Task: estimate the LAK result for Ga2AlAs2Sb(010) surface (Imm2) (10.3 Å thick layer).
Answer: calculated band gap 0.94 eV

Measurements on NbAl3 (phase not stated) find a band gap of 0 eV (metallic, no gap).
Task: estimate the WC result for D022 NbAl3 (I4/mmm).
Answer: calculated band gap 0.00 eV

Task: estimate the HSE06@PBE result for Al2PSb (Pmn2_1).
Answer: calculated band gap 1.15 eV

Q: What does DFT-LDA give for MgCdZnO3 (P3m1)?
A: The calculated band gap is 0.81 eV.

Task: estimate the revPBE result for Zn4SeS3 (P-43m).
Answer: calculated band gap 1.76 eV

Task: estimate the HSE06@PBE result for Zr3Si3N8 (R3).
Answer: calculated band gap 3.86 eV

Q: What does DFT (PBEsol) give for a slab cut parallel to the (100) plane of MgW (thickness ≈ 12 Å, In substituted for the outermost Mg)?
A: The calculated band gap is 0.00 eV.

Experimentally, Al0.75Ga0.25N (alloy, wurtzite, P63mc) has a band gap of 5.25 eV (film, 300 K, deep-UV photoluminescence).
Task: estimate the HSE06@PBE result for GaAl3N4(11-20) surface (P3m1) (7.9 Å thick layer).
Answer: calculated band gap 3.57 eV